Simulation summary

1. orthorhombic Ta2O5 (No. 65), Pd dopant on a Ta site (Pd_Ta), 1-in-8 replacement: CAM-B3LYP (remark: doubtful) theoretical width of the largest electronic gap close to EF 3.012 eV; vs lab value: undoped Ta2O5 (phase not stated): band gap = 4.0 eV (approximate)
2. HfZrSSe3, neutral vacancy on the Se sublattice (V_Se) (site 1 of 3) in a sheet, 48 atoms per supercell: r2SCAN+D3(BJ)-ATM (remark: doubtful: the moment doesn't fit the electron count, so bands are partly filled on this k-mesh) theoretical width of the largest electronic gap close to EF 1.181 eV, theoretical energy gap between occupied and unoccupied states 0.000 eV
3. monoclinic HfSe3 (No. 11), Ce dopant on a Hf site (Ce_Hf), 1-in-8 replacement: rev-vdW-DF2 theoretical width of the largest electronic gap close to EF 0.289 eV, theoretical energy gap between occupied and unoccupied states 0.289 eV; vs lab value: undoped HfSe3 (ZrSe3 type, P21/m): optical gap = 1.02 eV (diffuse reflectance spectroscopy)
4. trigonal Rb2NaMnH6 (No. 164), neutral vacancy on the Mn sublattice (V_Mn), 60 atoms per supercell: HSE06 (remark: doubtful) theoretical width of the largest electronic gap close to EF 1.477 eV
5. chalcopyrite ZnSnP2, Nb dopant on a Sn site (Nb_Sn), 1-in-8 replacement: DD-r2SCANH (remark: doubtful) theoretical width of the largest electronic gap close to EF 0.481 eV; vs lab value: ZnSnP2 (chalcopyrite, I-42d): band gap = 1.45 eV (300 K, direct, undoped)
6. wurtzite ZnS: HISS theoretical width of the largest electronic gap close to EF 3.991 eV, theoretical energy gap between occupied and unoccupied states 3.991 eV; vs lab value: band gap = 3.91 eV (2H, 2 K, gap at Gamma)
7. orthorhombic Sr2CuF6 (No. 64): HSE06 (remark: doubtful) theoretical width of the largest electronic gap close to EF 5.543 eV
8. Mg2Cd5S5Se2 (Cm), Cl substituting for S (site 5 of 5), 20% Cl: WC theoretical width of the largest electronic gap close to EF 0.697 eV, theoretical energy gap between occupied and unoccupied states 0.000 eV
9. Ca4MgS5 (Immm), neutral Ca vacancy (site 2 of 2), 30-atom cell: r2SCAN (remark: doubtful: the moment doesn't fit the electron count, so bands are partly filled on this k-mesh) theoretical width of the largest electronic gap close to EF 3.022 eV, theoretical energy gap between occupied and unoccupied states 0.000 eV
10. zinc-blende CdTe (F-43m), Re substituting for Cd, 1 in 16: BLYP+U (remark: doubtful) theoretical width of the largest electronic gap close to EF 0.689 eV; vs lab value: undoped CdTe (cubic, F-43m): band gap = 1.45 eV
11. ZrWMoS6, neutral Mo antisite on the S site (Mo_S) (next to 2 Mo and 1 W) in a sheet, 27 atoms per supercell: mBEEF (remark: doubtful: the result may have an error that comes from the set-up or the analysis) theoretical width of the largest electronic gap close to EF 0.216 eV
12. ilmenite-type ZnTiO3 (No. 148), Cd dopant on a Zn site (Cd_Zn), 1-in-8 replacement: PBEsol theoretical width of the largest electronic gap close to EF 3.070 eV, theoretical energy gap between occupied and unoccupied states 3.070 eV; vs lab value: undoped ZnTiO3 (R-3): band gap = 3.06 eV
13. Al2SiO5 (Pnnm), Ag substituting for Al (6-fold site), 1 in 8: HLE17 theoretical width of the largest electronic gap close to EF 4.411 eV, theoretical energy gap between occupied and unoccupied states 0.901 eV; vs lab value: undoped Al2SiO5 (andalusite, Pnnm): band gap = 9.2 eV (300 K, normal-incidence specular reflectance)
14. alpha-PbO2-type GeO2, B dopant on a Ge site (B_Ge), 1-in-8 replacement: WC theoretical width of the largest electronic gap close to EF 1.530 eV, theoretical energy gap between occupied and unoccupied states 0.231 eV; vs lab value: undoped GeO2 (amorphous): optical gap = 5.63 eV
15. monoclinic H4CoO2Br2 (No. 12), neutral Cu interstitial defect (Cu_i), 27 atoms per supercell: HSE12s (remark: doubtful) theoretical width of the largest electronic gap close to EF 2.252 eV
16. Hf3ZrO8 (Amm2): HLE17 theoretical width of the largest electronic gap close to EF 4.649 eV, theoretical energy gap between occupied and unoccupied states 4.649 eV
17. cubic SrTiO3: PBEsol+SOC theoretical width of the largest electronic gap close to EF 1.804 eV, theoretical energy gap between occupied and unoccupied states 1.804 eV; vs lab value: band gap = 3.3 eV (perovskite)
18. monoclinic Cd3ZnS4 (No. 6): DD-r2SCANH theoretical width of the largest electronic gap close to EF 2.762 eV, theoretical energy gap between occupied and unoccupied states 2.762 eV
19. tetragonal HfSn2SiO8 (No. 119), neutral vacancy on the Sn sublattice (V_Sn) (8-fold site), 48 atoms per supercell: vdW-DF-cx theoretical width of the largest electronic gap close to EF 2.336 eV, theoretical energy gap between occupied and unoccupied states 0.000 eV
20. beta-Y2Si2O7 (No. 12), Te dopant on a Si site (Te_Si), 1-in-6 replacement: r2SCAN+D3(BJ) theoretical width of the largest electronic gap close to EF 3.817 eV, theoretical energy gap between occupied and unoccupied states 3.817 eV
21. RbYIn2I6 (R3), neutral Y interstitial, 30-atom cell: MVS theoretical width of the largest electronic gap close to EF 0.893 eV, theoretical energy gap between occupied and unoccupied states 0.714 eV
22. tetragonal Mg2TiO4 (No. 91): M06-2X theoretical width of the largest electronic gap close to EF 8.618 eV, theoretical energy gap between occupied and unoccupied states 8.618 eV
23. orthorhombic MgCd2SeTe2 (No. 44), Hg dopant on a Cd site (Hg_Cd) (next to 2 Se and 2 Te), 1-in-10 replacement: M06-HF theoretical width of the largest electronic gap close to EF 6.382 eV, theoretical energy gap between occupied and unoccupied states 6.382 eV
24. YAB (YAl3B4O12) (No. 155), In dopant on a B site (In_B) (site 1 of 2), 1-in-8 replacement: HSE06 theoretical width of the largest electronic gap close to EF 6.287 eV, theoretical energy gap between occupied and unoccupied states 6.287 eV; vs lab value: undoped YAl3B4O12 (R32): optical gap = 7.5 eV (ultraviolet transmission cutoff)